Calculated properties

| formula | space group | system | functional | formation energy [eV per atom] | measured |
|---|---|---|---|---|---|
| Ni7Ga2O10 (nickel gallium oxide) | P21/m, monoclinic | - | r2SCAN+U | -1.47 | - |
| Sr2Sc2O5 (strontium scandium oxide) | Ima2, orthorhombic | - | HSE06 hybrid DFT | -3.30 | - |
| VAg2CsSeS3 | Ama2, orthorhombic | - | r2SCAN+rVV10 | -0.79 | - |
| Ba4Na3SiO | I4/mcm, tetragonal | - | r2SCAN+rVV10 | -0.72 | - |
| TiNaKGeO5 | P4/nmm, tetragonal | - | r2SCAN meta-GGA | -2.41 | - |
| Ta3V2BeSi3 (tantalum vanadium beryllium silicide) | P63/mcm, hexagonal | - | r2SCAN meta-GGA | -0.60 | - |
| BiSI | P-3m1 | - | rev-vdW-DF2 | -0.42 | BiSI (Pnma): formation enthalpy -0.4204 eV/atom (powder, 298 K, EMF of concentration cells) |
| As15Te2S16Br15 | P1, triclinic | no spin | HSE06+D3 | -0.25 | - |